DFT results

When Ho2CCl2 (R-3m, No. 166) (carriers: electrons, level: amset-hse06, length: 12, thickness: 3, oxide: 0.7, gates: 2, supply: 0.6, off: -8, mobility: 88.2, mass: 0.407, states mass: 2.26) is calculated with a transistor's simulation (drift-diffusion, with an input set by hand) (remark: with a chosen input), the n-channel ION is 402 μA/μm, the sub-threshold swing S of the n-type device is 80 mV per decade and the DIBL (n-type device) is 119 mV/V.

When ReMnBa2O6 (Fm-3m, No. 225) is calculated with r2SCAN, the bulk modulus B0 is 137 GPa.

When Co2TiSi (Fm-3m) is calculated with r2SCAN, the principal plasma energy ratio ħω_p,mid/ħω_p,max is 1, the integrated solar absorptance A_sol of an optically flat surface is 55 %, the visible light transmittance of a film 10 nm thick is 25 %, the −Re(ε)/Im(ε) at a wavelength of 633 nm is 0.00, the 633 nm reflectivity is 43 % and the reflectance difference between polarizations at 633 nm is 0 points.

When Au2BaGeSe4 (C2221, No. 20) is calculated with r2SCAN+rVV10, the volume is 27.0 Å3/atom.

When LBGO stillwellite (P31, No. 144) is calculated with an optimally tuned hybrid (PBE-based), the tuned short-range Hartree–Fock exchange fraction is 28.4 % and the spread Ω of the Wannier function used in the optimal tuning is 1.09 Å².

We ran r2SCAN, intrinsic part, bands filled at 300 K on Ag4MgLi (C2/m, No. 12) (remark: two meshes differ by 29) and found that its r2SCAN spin Hall conductivity with spin polarization parallel to the spin current is 32 ħ/e S/cm.

When Y3Al5O12 garnet is calculated with G₀W₀@r2SCAN (with r2SCAN's spin-orbit coupling added), the calculated lowest direct energy gap at the G0W0 level including spin–orbit interaction is 7.41 eV and the smallest vertical gap minus band gap by single-shot GW including spin-orbit effects is 0.00 eV.

We ran r2SCAN+rVV10 on a (310) slab of Ag3GeTe4 (Pm-3m, No. 221) and found that its E_surf is 0.54 J/m2.

When ScGaB2O6 (R-3, No. 148) is calculated with HSE06, the lattice thermal conductivity along the most conductive direction at room temperature from the Boltzmann transport equation with HSE06 is 14.53 W/m·K.

When CdHg2TeSe2 (I-4m2, No. 119) is calculated with r2SCAN+rVV10, the shear elastic modulus is 13 GPa and the modulus of elasticity in tension is 35 GPa.

When chalcopyrite MgSnAs2 (I-42d) (temperature: 300) is calculated with r2SCAN, the c-axis lattice thermal conductivity at room temperature from the Boltzmann transport equation with r2SCAN is 14.45 W/m·K.

When ZnAl2Te4 (I-4) is calculated with HSE06 with spin-orbit coupling where it matters, at 300 K, the m*_DOS,h (HSE06) is 0.82 mₑ.

We ran AMSET without the carriers' screening of phonons (r2SCAN's bands fitted to HSE06's, with spin-orbit coupling) on NaP (sodium monophosphide) (P212121, No. 19) and found that its μp at 600 K from AMSET is 5 cm²/(V s), its (S²σ)_max for hole doping (AMSET, T = 600 K) is 3.1 μW/(cm K²), its AMSET-predicted Seebeck coefficient α at nh = 10¹⁹ cm⁻³ and T = 600 K is 406 μV K⁻¹, its p-type zT_max at 600 K for an assumed κ_lat is 0.17, its AMSET hole mobility along the second-best axis at 600 K is 5 cm²/(V s) and its polar optical phonon scattering rate of holes in the pure crystal at 600 K is 366.3 per ps.

We ran phonons alone in r2SCAN, at 300 K on Cu2Ba2Na3 (R-3m, No. 166) (spin-orbit: if heavy) and found that its r2SCAN electron-phonon resistivity at room temperature, SOC-corrected where applicable is 46.95 micro-ohm cm and its electron λ_mfp (300 K, r2SCAN, any SOC correction applied) is 6.8 nm.

When Ga2CuAsTe2 (Cmc21, No. 36) is calculated with r2SCAN+rVV10, the calculated smallest direct gap is 0.54 eV.

We ran r2SCAN on Fe4Si (I4/m, No. 87) and found that its net magnetic moment μ is 2.01 μB/atom.

We ran r2SCAN on MgCN2 (magnesium carbodiimide) (R-3m, No. 166) and found that its volume is 10.8 Å3/atom.

When ZrVO4 (P2/c) (bands: r2scan, kelvin: 600) is calculated with r2SCAN+DMFT on the frontier bands at 600 K, paramagnetic, the band gap in the paramagnetic state (frontier-band DMFT) is 2.1 eV and the persistent local magnetic moment along one axis in the paramagnetic state (frontier-band DMFT) is 1 μ_B.

In the lab, SnO2 (P42/mnm) shows a density of 6.8 g/cm³ (cassiterite, natural mineral, specific gravity). When cassiterite (tin(IV) oxide) is calculated with r2SCAN, the theoretical density is 6.91 g/cm³ and the E_compound − E_competing phases is -516 meV per atom.

When Y3GaO (Cmcm) is calculated with r2SCAN, for the best-conducting or the mean polarisation (remark: above a zero of ε1 at 4.34 eV that is too damped to count), the energy of the lowest-lying plasmon mode for the most conducting or the mean polarization is 13.54 eV.

We ran r2SCAN on ZnAl2Se4 (Fd-3m) and found that its maximum directional lattice thermal conductivity at room temperature from the Boltzmann transport equation with r2SCAN is 8.15 W/m·K.

Measurements on Si2ON2 (Cmc21) find a linear thermal expansion coefficient of 2.86 10⁻⁶/K (polycrystal, 100% dense, 293 to 473 K, differential dilatometry). When Si2ON2 (disilicon dinitride oxide) (Cmc21, No. 36) is calculated with r2SCAN, the mean linear thermal expansion coefficient at room temperature within the full quasi-harmonic approximation (r2SCAN) is 1.1 10⁻⁶/K and the proportion of the positive part of the thermal expansion coefficient α at room temperature cancelled by phonons with Grüneisen parameter γ < 0, from the r2SCAN functional is 35 %.

When NiCa4O6 (R-3c, No. 167) (temperature: 300, mass of: Ni, mass: 106.4) is calculated with Boltzmann equation in r2SCAN, with Ni's mass set to 106.4, the Tr(κph)/3 at room temperature from the phonon Boltzmann equation at the r2SCAN level, with one atomic species assigned a different mass is 5.03 W/m·K, the lattice thermal conductivity along the most conductive direction at room temperature (BTE, r2SCAN, atomic mass of one element changed) is 5.65 W/m·K, the r2SCAN BTE phonon thermal conductivity κph in the direction of poorest heat conduction at room temperature, with one element assigned a different mass is 4.71 W/m·K, the ratio of κph along the most conductive direction to that along the least conductive at room temperature with one element assigned a different mass (Boltzmann transport, r²SCAN meta-GGA) is 1.20, the direction-averaged κL at room temperature without isotope scattering (r2SCAN phonon BTE, modified atomic mass for one element) is 5.07 W/m·K and the average phonon linewidth-to-frequency ratio at room temperature from the r2SCAN Boltzmann transport equation with the mass of one element modified is 1.61 %.

When ZnFe3 (Cmmm, No. 65) is calculated with r2SCAN+DMFT at 600 K with a fixed double counting, paramagnetic, with an assumed rate for phonons, the ρ_DMFT(600 K) is 103 micro-ohm cm and the S (DMFT, 600 K) is 0.4 μV K⁻¹.